DFT results

lanthanum oxyselenide (La2O2Se) in #164 | vdW-DF-cx | volume per atom: 20.5 A^3/atom; vs expt.: volume 20.44 Å³/atom (diffraction)
ordered Ge0.25Si0.75 in #160 | Tersoff (force field) | volume per atom: 20.6 A^3/atom
fergusonite lutetium orthotantalate in #15, pressure: 5 GPa | DFT-r2SCAN | volume per atom: 11.6 A^3/atom; vs expt.: LuTaO4 (P2/c) at ambient pressure: volume 11.92 Å³/atom (diffraction)
cassiterite (tin(IV) oxide), +2% equibiaxial strain in (001) | SevenNet-l3i5 (machine-learned potential) | volume per atom: 12.9 A^3/atom; vs expt.: unstrained SnO2 (P42/mnm): volume 11.97 Å³/atom (diffraction)
CaCuOSe in Pmmm | MACE-MPA-0 (machine-learned potential) | volume per atom: 18.7 A^3/atom
Ga2B2N3P in #25 | PBE+D3(BJ) | volume per atom: 11.0 A^3/atom
ZrSiCSn in #31 | MACE-MPA-0 (machine-learned potential) | volume per atom: 16.8 A^3/atom
Pr2ZnO4 in #139 | DFT-PBEsol | volume per atom: 13.3 A^3/atom
Li2AsPS6 in #8, +2% equibiaxial strain in (100) | DFT-PBE | volume per atom: 23.3 A^3/atom
zirconium disulphide (ZrS2) in #164 | optB88-vdW | volume per atom: 22.6 A^3/atom
SnSiGe2 in P3m1, +1.2% uniaxial strain along [1-100] | DFT-PBE | volume per atom: 26.0 A^3/atom
CoAl2Cu in #187 | DFT-PBE | volume per atom: 13.0 A^3/atom
Ca2NiVO6 in #123 | DFT-PBE | volume per atom: 10.8 A^3/atom
Cd3SeTe2 in #156 | PBE+D3 | volume per atom: 32.9 A^3/atom
Si6CGe5 in #156 | PET-MAD-S 1.6 (machine-learned potential) | volume per atom: 19.4 A^3/atom
YScAlN3 in #13, pressure: 5 GPa | DFT-PBEsol | volume per atom: 11.1 A^3/atom
EuZnSi in #71, +1.6% equibiaxial strain in (100) | PET-OMat-S (machine-learned potential) | volume per atom: 22.6 A^3/atom; vs expt.: unstrained EuZnSi (P63/mmc): volume 23.02 Å³/atom (diffraction)
Cs2Pb2Cl3Br3 in #25 | DFT-PBEsol | volume per atom: 38.1 A^3/atom
WRuIr2 in Pmm2 | CHGNet 0.3.0 (machine-learned potential) | volume per atom: 14.7 A^3/atom
LuTe in F-43m | PET-OMat-S (machine-learned potential) | volume per atom: 38.6 A^3/atom; vs expt.: LuTe (Fm-3m): volume 26.48 Å³/atom (diffraction)
NaSbTe2 in R-3m | MACE-MPA-0 (machine-learned potential) | volume per atom: 32.4 A^3/atom
PtCoNiSi6 in I4mm, at 6 GPa | DFT-PBEsol | volume per atom: 13.3 A^3/atom
KRbY2Cd2As4 in #8, +1.5% equibiaxial strain in (001) | PET-OMAD-S+D3(BJ) (machine-learned potential) | volume per atom: 25.6 A^3/atom
CaMgAsBr in #25 | DFT-PBE (remark: doubtful: it relaxed to a cell whose proportions differ from the given one's by over 8%) | volume per atom: 33.5 A^3/atom
Na2SnMoO6 in R-3 | PET-OMAD-S (machine-learned potential) | volume per atom: 11.7 A^3/atom
ordered InSb0.8As0.2 in #160 | DFT-PBEsol | volume per atom: 33.4 A^3/atom
W2MoO9 in #65 | DFT-PBE | volume per atom: 15.2 A^3/atom
HfO2 in P42/nmc, +1% uniaxial strain along [001] | DFT-PBEsol | volume per atom: 10.9 A^3/atom; vs expt.: unstrained HfO2 (P21/c): volume 11.53 Å³/atom (diffraction)
Sc2AlN3 in #119 | DFT-PBEsol | volume per atom: 12.9 A^3/atom
Li2TaNbO6 in Pmm2 | DFT-PBEsol | volume per atom: 12.3 A^3/atom
MgCoGeO4 in #74 | rigid-ion Morse (force field) | volume per atom: 10.5 A^3/atom
Mg2ZrTiO6 in #123, P = 5 GPa, initial space group Cmmm | DFT (LDA) | volume per atom: 11.7 A^3/atom